Calculated properties

monoclinic Sr₂SiCN₄ in C2/m, ε_biax = -1.6% in the (001) plane | HSE06@PBE | calculated smallest direct gap 2.661 eV
monoclinic YSbCu₂Te₄ in P2/m | WC | calculated smallest direct gap 0.977 eV
orthorhombic NaHCl₂ in Pnnm, +4.5% [010] uniaxial strain, lateral dimensions fixed | evGW0@r2SCAN | calculated smallest direct gap 8.835 eV
monoclinic Bi₄Sb₂Te₉ in Cm | HSE06+D3(BJ) | calculated smallest direct gap 0.696 eV
zinc-blende magnesium telluride, ε_biax = +1% in the (110) plane | MS2 | calculated smallest direct gap 3.051 eV; vs measured: unstrained MgTe (F-43m): band gap 3.6 eV
tetragonal Pb₂GeO₄ (lead orthogermanate) in I4/mmm, cell parameters taken from Ca₂GeO₄ | DFT (LDA) | calculated smallest direct gap 2.097 eV
monoclinic C₃H₆MoN₂O₆ in P2₁/m, under 4.5 GPa pressure | evGW0@r2SCAN | calculated smallest direct gap 5.457 eV
trigonal Hf₂CN₄ in P3̄m1, +3% biaxial strain in (0001), no Poisson relaxation | DFT-HSE06 | calculated smallest direct gap 3.574 eV | hole mass (harmonic mean over directions) 1.006 m_e | mean in-plane stress, positive in tension 10.32 GPa